| Crystal | Symmetry | Functional | Remark | Result | experiment |
|---|---|---|---|---|---|
| spinel manganous ferrite | Fd-3m, no. 227 | r2SCAN+U | - | largest atomic magnetic moment 3.99 Bohr magnetons; magnetic polarization J 0.75 T; min(E<sub>non</sub>-FM) − E<sub>FM</sub> -170 meV per magnetic atom | ordered moment = 4.6 μB (spinel, powder, for Mn, 4.2 K, mean over tetrahedral A site, about 81% Mn, rest Fe, neutron diffraction), saturation magnetisation = 0.5 T (spinel, 293 K) |
| Ba5Hg2C | I4/mmm | DFT-r2SCAN | the magnetic order is undecided | largest atomic magnetic moment 0.90 Bohr magnetons; magnetic polarization J 0.00 T; abs(P(E<sub>F</sub>)) 0.00 %; min(E<sub>non</sub>-FM) − E<sub>FM</sub> -3 meV per magnetic atom | - |
| γ′-tetrairon mononitride | Pm-3m, no. 221 | DFT-r2SCAN | - | largest atomic magnetic moment 3.12 Bohr magnetons; magnetic polarization J 2.33 T; abs(P(E<sub>F</sub>)) 60 %; min(E<sub>non</sub>-FM) − E<sub>FM</sub> 272 meV per magnetic atom | ordered moment = 2.01 μB (γ' antiperovskite, for Fe, face-centre site Fe II), saturation magnetisation = 1.74 T (298 K) |
| monoclinic MnPdO<sub>4</sub> | P2<sub>1</sub>/c, no. 14 | r2SCAN+U | - | largest atomic magnetic moment 2.57 Bohr magnetons; magnetic polarization J 0.00 T; min(E<sub>non</sub>-FM) − E<sub>FM</sub> -25 meV per magnetic atom | - |
| Mn2As | P4/nmm | DFT-r2SCAN | the magnetic order is undecided | largest atomic magnetic moment 3.99 Bohr magnetons; magnetic polarization J 0.00 T; abs(P(E<sub>F</sub>)) 0.00 %; min(E<sub>non</sub>-FM) − E<sub>FM</sub> -121 meV per magnetic atom | ordered moment = 3.5 μB (for Mn, neutron powder diffraction) |
| hexagonal FeCo<sub>7</sub> | P-6m2, no. 187 | DFT-r2SCAN | - | largest atomic magnetic moment 2.87 Bohr magnetons; magnetic polarization J 2.03 T; abs(P(E<sub>F</sub>)) 71 %; min(E<sub>non</sub>-FM) − E<sub>FM</sub> 139 meV per magnetic atom | - |
| trigonal Sc<sub>2</sub>Zr<sub>3</sub>N<sub>4</sub> | P-3m1, no. 164 | DFT-r2SCAN | the magnetic order is undecided | largest atomic magnetic moment 0.06 Bohr magnetons; magnetic polarization J 0.04 T; abs(P(E<sub>F</sub>)) 30 % | - |
| monoclinic Li<sub>5</sub>Ir<sub>4</sub>F | P2/m, no. 10 | r2SCAN+rVV10 | the magnetic order is undecided | largest atomic magnetic moment 0.14 Bohr magnetons; magnetic polarization J 0.00 T; abs(P(E<sub>F</sub>)) 0.00 %; min(E<sub>non</sub>-FM) − E<sub>FM</sub> 0.0 meV per magnetic atom | - |